DFT results

compound; symmetry; system; theory; remark; result; experiment
Li3Ni2SbO6; C2/m; on the lattice of Li3Zn2SbO6; LDA; -; net spin moment 0.3 Bohr magnetons per atom; -
BiSbS3; C2/m, monoclinic; lattice fixed to that of BiSbSe3; rVV10; -; computed minimum vertical band gap 0.681 eV; -
Sn3Pb2Si; Cm; -; r2SCAN; -; DOS within ~0.2 eV of EF 0.125 states/eV per atom; -
BaLaCo2O6; P4/mmm; spins ferromagnetic; PBEsol; -; computed energy band gap 0.0 eV; -
ordered Hf0.5Zr0.5S2; P-4m2, tetragonal; -; GLLB-SC; doubtful; hole effective mass (harmonic mean over directions) 0.615 m_e; -
ordered W0.5Mo0.5; Cmmm, orthorhombic; -; RPBE; -; DOS within ~0.2 eV of EF 0.548 states/eV per atom; -
HfTaNb2N4; P2/m, monoclinic; 2.5 GPa; r2SCAN; -; DOS within ~0.2 eV of EF 0.378 states/eV per atom; -
SiO2; C2/c, monoclinic; -; PBE; -; "distance from oxygen to the closest atom in its first coordination shell 1.615 angstrom; largest O–ligand distance in the first coordination shell 1.627 angstrom"; -
TaNb2C3; Amm2, orthorhombic; -; PBE; -; DOS within ~0.2 eV of EF 0.825 states/eV per atom; -
ordered W0.5Mo0.5S2; P-6m2, hexagonal; under biaxial strain of -1.2% in the (0001) plane; GW (G₀W₀@LDA); -; computed energy band gap 1.3 eV; unstrained W0.5Mo0.5S2 (alloy, P63/mmc): band gap 1.4 eV (photoluminescence at ambient conditions)
SrAuAs; P6_3/mmc, hexagonal; under biaxial strain of +1.5% in the (10-10) plane; PBE; -; "E(ε) − E(0) 3.420 meV per atom; avg. in-plane stress (+ = tension) 1.446 GPa"; -
MnCoPtNi; Pmm2; +1% biaxial strain in the (100) plane; LDA; -; net spin moment 1.4 Bohr magnetons per atom; -
GaAlO3; P2_1, monoclinic; -0.75% [100] uniaxial strain; HSE06@PBE; -; computed minimum vertical band gap 5.200 eV; GaAlO3 (alloy, R-3c): band gap 6.45 eV (film, XPS energy-loss onset)
hcp Fe; -; [11-20] axis strained by +3%, remaining dimensions unchanged; EAM (force field); -; "E(ε) − E(0) 4.165 meV per atom; tension-positive uniaxial stress 3.243 GPa"; -
YScSi2O7; C2/m; C2 order with 67% unlike pairs; PBE; doubtful: it includes the strain energy of another functional's geometry; formation energy from the elements -3.2 eV per atom; -
Ga4Al4As7Sb; Pm, monoclinic; -; GFN1-xTB (tight binding); -; volume per atom 23 A^3/atom; -
10H-ZnS; P63mc; +2% biaxial strain in the (10-10) plane; Stillinger-Weber (force field); -; "E(ε) − E(0) 4.452 meV per atom; avg. in-plane stress (+ = tension) 1.802 GPa"; -
Hg3ZnCdSeTe4; Cm, monoclinic; under biaxial strain of +0.8% in the (010) plane; Stillinger-Weber (force field); -; volume per atom 32 A^3/atom; -
Ta2SiN; P4/mmm, tetragonal; -; PET-OMat-S (machine-learned potential); -; "Voigt–Reuss–Hill shear modulus 76.25 GPa; VRH-averaged elastic modulus E 206.5 GPa; second-order elastic constant C11 336.5 GPa; second-order elastic constant C12 272.2 GPa; second-order elastic constant C13 114.2 GPa; second-order elastic constant C33 449.9 GPa"; -
fluorite-type CoSi2; Fm-3m; -; LDA; without LO-TO splitting; ω_max(Γ) 348 cm⁻¹; -
Sn2OH2; C2/m, monoclinic; under biaxial strain of +1.5% in the (010) plane; PBE+D2; -; hole effective mass (harmonic mean over directions) 0.308 m_e; -
MnPt3; Pm-3m, cubic; lattice fixed to that of MnCo3; SevenNet-0 (machine-learned potential); -; "Voigt–Reuss–Hill shear modulus 187.3 GPa; VRH-averaged elastic modulus E 469.1 GPa; second-order elastic constant C11 448.6 GPa; second-order elastic constant C12 249.2 GPa; second-order elastic constant C44 285.3 GPa; isotropic Poisson ratio (VRH) 0.252"; -
Al5P2As2Sb; Imm2, orthorhombic; -; PBEsol; doubtful; hole effective mass (harmonic mean over directions) 0.394 m_e; -
FeNiB2; I-4m2, tetragonal; under biaxial strain of +3.6% in the (100) plane; PET-OMat-S (machine-learned potential); -; "E(ε) − E(0) 25.16 meV per atom; avg. in-plane stress (+ = tension) 13.33 GPa"; -